Simulation summary

Task: estimate the r2SCAN result for PaAu2Ge2 (C2/m) (remark: the magnetic order is undecided).
Answer: maximum local magnetic moment 1.00 Bohr magnetons, net magnetization 0.13 T, abs((N_↑ − N_↓)/(N_↑ + N_↓)) at E$_F$ 46 % and min(E$_{non}$-FM) − E$_{FM}$ 4 meV per magnetic atom

Measurements on Cr2MnO4 (Fd-3m) find a saturation moment per atom of 0.1714 μB (net low-temperature moment based on neutron diffraction).
Q: What does r2SCAN give for Cr$_2$MnO$_4$ (Fd$\bar{3}$m, no. 227)?
A: The maximum local magnetic moment is 3.93 Bohr magnetons, the net magnetization is 0.16 T and the min(E$_{non}$-FM) − E$_{FM}$ is -45 meV per magnetic atom.

Q: What does r2SCAN give for CsLiO$_4$W (I$\bar{4}$, no. 82)?
A: The volume per atom is 22.0 Å3/atom.

Task: estimate the PBE result for Co$_6$Ge$_6$Mg (P6/mmm, no. 191).
Answer: magnetic moment per atom 0.00 Bohr magnetons per atom

Task: estimate the r2SCAN result for a B$_3$Hf$_4$Rh$_3$(100) slab (Pm$\bar{3}$m, no. 221).
Answer: E$_{surf}$ 2.11 J/m^2

Task: estimate the r2SCAN+U fit to orders result for CrGeO4 (I41/a) (transition: Curie).
Answer: mean-field T$_C$ from exchange constants fitted to the energies of magnetic configurations 344 K, Curie–Weiss temperature Θ$_{CW}$ from exchange parameters fitted to magnetic orderings 344 K, magnon bandwidth W from a fit to the energies of magnetic configurations 168 meV and spin-wave stiffness D from energy mapping 186 meV Å²

Q: What does r2SCAN give for KO$_3$Ru (Fd$\bar{3}$m, no. 227)?
A: The crystal density is 4.56 g/cc and the E$_{coh}$ per atom is 4.51 eV per atom.

Q: What does r2SCAN give for RhSn4 (P21/m)?
A: The crystal density is 7.87 g/cc, the decomposition energy ΔE$_d$ (compound minus competing phases) is 80 meV/atom, the E$_{coh}$ per atom is 3.86 eV per atom and the D(E$_F$) is 0.53 per eV per atom.

Task: estimate the PBEsol result for MnFe5Al4 (P4/m).
Answer: maximum local magnetic moment 1.45 Bohr magnetons, net magnetization 0.01 T, abs((N_↑ − N_↓)/(N_↑ + N_↓)) at E$_F$ 56 % and min(E$_{non}$-FM) − E$_{FM}$ -8 meV per magnetic atom

Task: estimate the HSE06 result for Li2Be(CO3)2 (P1).
Answer: calculated direct band gap 6.91 eV and crystal density 2.23 g/cc

Q: What does the learned potential PET-OMATPES, at its own relaxed structure and not DFT's give for As$_3$SiU$_5$ (P6$_3$/mcm, no. 193)?
A: The volume V after geometry optimisation with a machine-learned force field is 22.44 Å3/atom, the formation energy from a machine learning potential at its own optimized geometries is -0.732 eV per atom and the formation energy with respect to competing phases, with relaxations and energies from the same ML interatomic potential is 155 meV/atom.

Task: estimate the r2SCAN+rVV10 result for CaLaNS (Pnma, no. 62).
Answer: magnetic moment per atom 0.00 Bohr magnetons per atom

Q: What does r2SCAN give for NaCl-type NRh?
A: The formation energy per atom is 0.79 eV per atom.

Task: estimate the r2SCAN+rVV10 result for Cl$_5$FeK$_2$ (C2/c, no. 15).
Answer: formation energy per atom -1.69 eV per atom

Q: What does PBE give for B$_2$F$_7$Na (Cmcm, no. 63)?
A: The crystal density is 1.82 g/cc, the decomposition energy ΔE$_d$ (compound minus competing phases) is -3 meV/atom and the E$_{coh}$ per atom is 5.07 eV per atom.

Task: estimate the r2SCAN+rVV10 result for MnNiSb$_2$ (P$\bar{3}$m1, no. 164).
Answer: magnetic moment per atom 0.00 Bohr magnetons per atom

In experiments on BaAl2Si2 (Pnma), the volume is 23.17 Å³/atom (90 K, diffraction).
Q: What does PBE give for BaAl2Si2 (P-3m1)?
A: The volume per atom is 24.4 Å3/atom.

Q: What does r2SCAN+U give for F$_6$HgMn (R$\bar{3}$, no. 148)?
A: The maximum local magnetic moment is 2.51 Bohr magnetons, the net magnetization is 0.33 T and the min(E$_{non}$-FM) − E$_{FM}$ is 1 meV per magnetic atom.

Q: What does DD-RSH-CAM with spin-orbit coupling give for Rb2Se (P-62m)?
A: The calculated excess of the smallest direct bandgap over the fundamental bandgap at the DD-RSH-CAM level is 0.00 eV.

Q: What does r2SCAN+rVV10 give for AsBe$_2$I (C2/m, no. 12)?
A: The volume per atom is 22.5 Å3/atom.

Task: estimate the the learned potential PET-OMATPES result for CaNiSi (Pnma, no. 62).
Answer: energy of the lowest competing structure found in a search relative to this crystal -70 meV/atom

As measured, YOF (R-3m) has a volume of 13.10 Å³/atom (diffraction).
Q: What does r2SCAN give for rhombohedral YOF (R-3m)?
A: The volume per atom is 13.1 Å3/atom.

Q: What does r2SCAN give for O$_7$Pr$_2$Tc$_2$ pyrochlore?
A: The volume per atom is 13.2 Å3/atom.

Q: What does r2SCAN+D4 give for F$_2$H$_5$P (Cmme, no. 67)?
A: The crystal density is 1.58 g/cc and the decomposition energy ΔE$_d$ (compound minus competing phases) is 41 meV/atom.

Q: What does r2SCAN give for AlO$_6$TeY (P312, no. 149)?
A: The magnetic moment per atom is 0.00 Bohr magnetons per atom.

Task: estimate the r2SCAN result for LuSbO4 (C2/c).
Answer: modulus of elasticity in shear 86 GPa and tensile modulus 220 GPa

Task: estimate the r2SCAN+rVV10 result for TlAl4As5 (I-4).
Answer: magnetic moment per atom 0.00 Bohr magnetons per atom

Q: What does r2SCAN give for AsFe$_6$Zn (Fm$\bar{3}$m, no. 225)?
A: The volume per atom is 12.3 Å3/atom.

In the lab, Cr2NiO4 (I41/amd) shows a volume of 10.22 Å³/atom (200 K, diffraction).
Q: What does r2SCAN+U give for Cr$_2$NiO$_4$ (I4$_1$/amd, no. 141)?
A: The volume per atom is 10.3 Å3/atom.

Q: What does r2SCAN+rVV10 give for Cd$_2$Se$_3$Tl (P1, no. 1)?
A: The magnetic moment per atom is 0.00 Bohr magnetons per atom.

Q: What does HSEsol give for AsNa$_3$ (P6$_3$cm, no. 185)?
A: The magnetic moment per atom is 0.00 Bohr magnetons per atom.

Task: estimate the r2SCAN+rVV10 result for Nb$_2$PdS$_6$ (C2/m, no. 12).
Answer: crystal density 4.60 g/cc, decomposition energy ΔE$_d$ (compound minus competing phases) -11 meV/atom, E$_{coh}$ per atom 5.02 eV per atom and D(E$_F$) 0.14 per eV per atom